Calculated properties

orthorhombic GeScSbSe2Te2 (#22) was studied in MS2, where its computed band-gap energy equals 0.0 eV.
In experiments on MgGeN2 (Pna21), the band gap is 4.28 eV (film, optical transmittance). Within RPBE, the (11-20) surface of MgGeN2 (P3m1) (6.4 Å film) is found to have a computed band-gap energy of 1.1 eV.
A neutral fluorine monovacancy (V(F)) (site 1 of 2) in monoclinic Ta2O2F3 (#15) (28-site supercell, all Δμ = 0 relative to the elemental phases) was studied in r2SCAN+SOC (remark: doubtful: it includes the strain energy of another functional's geometry), where its energy of formation equals 6.4 eV.
The (010) surface of YTaSi2 (Pmc21) (5.3 Å film) was studied in RPBE, where its computed band-gap energy equals 0.0 eV.
A two-dimensional (2D) nanosheet of hexagonal ordered In0.5Ga0.5Se (#186) (2L) was studied in LDA (remark: doubtful), where its valence band maximum below the vacuum level equals 5.9 eV.
orthorhombic Ti2ZrTaGe4Si4 (#21) was studied in optB88-vdW, where its volume equals 16 Å³ per atom.
Within PBE+D3(BJ), NbSnS2Se2 (P2/m) is found to have a near-Fermi-level density of states (DOS, window half-width ≈ 0.4 eV) of 0.383 states/eV per atom.
monoclinic AlTaTe4 (#10) was studied in PBE+D3(BJ), where its mean layer spacing equals 6.381 angstrom.
monoclinic BaPbS2 (#14) was studied in r2SCAN (remark: doubtful), where its hole conductivity effective mass (directional harmonic mean) equals 0.434 mₑ.
Within r2SCAN, a neutral indium monovacancy (V(In)) in cubic LiIn (#221) (In-rich environment, 32 atoms per supercell) is found to have an energy of formation of 0.9 eV.
Within LDA+U, a two-dimensional (2D) nanosheet of CdCl2-type NiCl2 (#166) (1-layer slab) is found to have a valence band maximum below the vacuum level of 7.7 eV.
Within PBE, the (111) face of L12 MnNi3 (slab thickness = 6.2 Å) is found to have a mean nearest-neighbour distance of 2.493 angstrom, a slab thickness d between the centres of the outermost atoms of 4.224 angstrom and a minimum nearest-neighbour distance of 2.486 angstrom.
A two-dimensional (2D) nanosheet of rhombohedral BiSbSeTe2 (#160) (2L) was studied in HSE06, where its computed band-gap energy equals 0.7 eV.
A neutral antimony monovacancy (V(Sb)) in rhombohedral BaHfSbBi (#160) (28-site supercell, all Δμ = 0 relative to the elemental phases) was studied in PBEsol (remark: doubtful: it includes the strain energy of another functional's geometry), where its energy of formation equals 3.2 eV.
Within MEAM (force field), the (100) face of monoclinic CoCu4 (#12) (slab thickness = 7.3 Å) is found to have a surface energy γ of 1.4 J m-2.
Within PBEsol, N substituting for O in monoclinic NaOH (P21/m) (1 in 8) (remark: doubtful: the cell's symmetry or starting geometry may have kept it from a lower structure) is found to have a lattice constant a of 3.363 angstrom, a unit-cell edge length b of 3.442 angstrom, a c-axis lattice parameter of 5.789 angstrom, an average nearest-neighbor distance at the doped site of 1.041 angstrom and a ΔV/V (per-atom volumes) of 2.423 %.
Within PBEsol, the (100) face of FeB-type TiSi (#62) (slab thickness = 16.3 Å) is found to have a near-Fermi-level density of states (DOS, window half-width ≈ 0.2 eV) of 0.524 states/eV per atom.
Within PBE, a (110) surface slab of SrS (≈8 Å thick, Sr → Ca substitution at the outermost Sr sites) is found to have a valence band maximum below the vacuum level of 4.6 eV.
monoclinic ZrTiGe2Si2 (#5) was studied in RPBE, where its near-Fermi-level density of states (DOS, window half-width ≈ 0.4 eV) equals 0.346 states/eV per atom.
CoAl (R-3m) was studied in optB88-vdW, where its near-Fermi-level density of states (DOS, window half-width ≈ 0.4 eV) equals 0.944 states/eV per atom, its spin polarization P close to the Fermi level equals -20.56 % and its highest spin magnetic moment among all atomic sites equals 0.506 μB.
Within PBE, the (001) face of orthorhombic Ta2NbC3 (#71) (slab thickness = 9.5 Å) is found to have a mean nearest-neighbour distance of 2.175 angstrom, a slab thickness d between the centres of the outermost atoms of 7.972 angstrom and a minimum nearest-neighbour distance of 2.102 angstrom.
Measurements on NiB (Cmcm) find a volume of 8.02 Å³/atom (diffraction). CrB-type NiB was studied in PET-OMat-S (machine-learned potential), where its volume equals 8 Å³ per atom.
The (010) face of monoclinic ordered Ge0.5Si0.5O2 (#14) (slab thickness = 4.3 Å) was studied in PBE, where its computed E_g (direct) equals 3.176 eV.
A zirconium-for-tin substitution (Zr(Sn)) in monoclinic SnPtSe4 (#10) (1 in every 4 substituted) was studied in r2SCAN+rVV10 (remark: doubtful: it includes the strain energy of another functional's geometry), where its substitutional energy equals -2.5 eV.
The (110) surface of NaAgCl2 (P4/mmm) (11.0 Å film) was studied in LDA (remark: doubtful: it includes the strain energy of another functional's geometry), where its surface energy γ equals 0.3 J m-2.
1T-CrTe2 (P-3m1) was studied in rev-vdW-DF2, where its volume equals 25 Å³ per atom.
Y2InGaO6 (R3) was studied in PBEsol, where its transverse wave speed c_T in a polycrystalline solid equals 3.259 km/s and its Debye temperature Θ_D from the average sound velocity equals 465.9 K.
cubic ordered Mg0.75Cd0.25O (#215) was studied in PBE+D3(BJ), where its static dielectric constant ε_0 equals 7.
A neutral hydrogen interstitial defect (H(i)) in β-SiC (54-atom simulation cell) was studied in PBEsol, where its max. displacement of host atoms equals 0.133 angstrom.
When TiS2 (P-3m1) is measured, the volume is 19.14 Å³/atom (diffraction). Within LDA, trigonal TiS2 (#164) is found to have a volume of 17 Å³ per atom.
Within AM05, the (101) face of tetragonal NbNiSi (#131) (slab thickness = 9.9 Å) (remark: doubtful: it includes the strain energy of another functional's geometry) is found to have a surface energy γ of 1.8 J m-2.
Within PBEsol, the (010) face of orthorhombic Y2Al2GeSi (#38) (slab thickness = 8.0 Å) is found to have a vacuum work function of 3.6 eV.